Computed values

1. BeLaNi8Si4 (space group I4/mcm): r2SCAN volume 12.1 Å³/atom
2. SbI3 (antimony triiodide) (space group Pnma): r2SCAN+rVV10 volume 41.6 Å³/atom [expt.: SbI3 (R-3): volume 42.20 Å³/atom (diffraction)]
3. LiNbO3-type O3PbZn: r2SCAN volume 12.2 Å³/atom
4. Cr2MgO6Ti (space group R3): r2SCAN+U volume 10.0 Å³/atom
5. AlPO4 (space group P63): r2SCAN volume 16.2 Å³/atom [expt.: AlPO4 (P3221): volume 12.88 Å³/atom (298 K, diffraction)]
6. BCa2N (space group C2/m): r2SCAN+rVV10 volume 19.6 Å³/atom
7. LuO(OH) (lutetium oxyhydroxide) (space group P2_1/m): r2SCANh volume 10.3 Å³/atom
8. CH3SeCl3 (space group P-1): r2SCAN+D4 volume 18.0 Å³/atom